Computed values

Task: estimate the PBE result for InAl2As3 (space group P3m1) (biaxial ε∥ = -1% in (0001) ∥ {111}_cubic).
Answer: theoretical largest Eg near the Fermi energy 0.683 eV and theoretical ε(lowest unoccupied) − ε(highest occupied) 0.683 eV

Q: What does r2SCAN+D3(BJ) give for a neutral Ge-on-Mg antisite in MgGeN2 (space group P3m1) (36-atom cell)?
A: The theoretical largest Eg near the Fermi energy is 0.637 eV and the theoretical ε(lowest unoccupied) − ε(highest occupied) is 0.000 eV.
Measurements on MgGeN2 (Pna21) find a band gap of 4.28 eV (film, optical transmittance).

Q: What does PBE0 give for MgCd2PAs (space group P3m1)?
A: The theoretical largest Eg near the Fermi energy is 1.605 eV and the theoretical ε(lowest unoccupied) − ε(highest occupied) is 1.605 eV.

Task: estimate the HSE06 result for GeSi3 (space group P3m1).
Answer: theoretical largest Eg near the Fermi energy 1.117 eV and theoretical ε(lowest unoccupied) − ε(highest occupied) 1.117 eV

Task: estimate the r²SCAN result for Hg substituting for B in cristobalite-type BPO4 (space group I-4) (1 in 8).
Answer: theoretical largest Eg near the Fermi energy 4.403 eV and theoretical ε(lowest unoccupied) − ε(highest occupied) 0.587 eV

Q: What does PBE give for GaAl3Sb4 (space group R3m)?
A: The theoretical largest Eg near the Fermi energy is 0.693 eV and the theoretical ε(lowest unoccupied) − ε(highest occupied) is 0.693 eV.

Task: estimate the HSE06@PBE result for a neutral S-site vacancy (V_{S}) (next to 1 Cd and 3 Mg) in MgCdS2 (space group P3m1) (36-atom supercell).
Answer: theoretical largest Eg near the Fermi energy 3.188 eV and theoretical ε(lowest unoccupied) − ε(highest occupied) 3.188 eV

Task: estimate the PBEsol result for a 2D form of tungsten ditelluride (WTe2).
Answer: theoretical largest Eg near the Fermi energy 1.045 eV and theoretical ε(lowest unoccupied) − ε(highest occupied) 1.045 eV